L12 TiAl3 [Pm-3m]
functional: r2SCAN
cell volume per atom: 15.5 Å³/atom

TiMoS₂Se₂ [P3m1], ε_[112̄0] = +1%, uniaxial
functional: PBE+D3(BJ)
cell volume per atom: 19.1 Å³/atom

Cu₂TlTe₂ [I4/mmm]
functional: revPBE
cell volume per atom: 26.9 Å³/atom

PbPt2S2Te [P-4m2], +1.6% biaxial strain in the (100) plane
functional: PBE
cell volume per atom: 25.7 Å³/atom

CuPt-ordered In₂PAs, +1.5% (101̄0) biaxial strain
functional: PET-OMAD-S (machine-learned potential)
cell volume per atom: 27.3 Å³/atom

WMoO6 [P21/m], +2% biaxial strain in the (001) plane
functional: rev-vdW-DF2
cell volume per atom: 12.9 Å³/atom

Pt2PdNiSi4 [Pm], at 20 GPa
functional: PBE
cell volume per atom: 13.2 Å³/atom

Pd [Fm3̄m], external pressure of 6 GPa
functional: PBE
cell volume per atom: 15.0 Å³/atom
measured: Pd (Fm-3m) at ambient pressure: volume 14.75 Å³/atom (diffraction)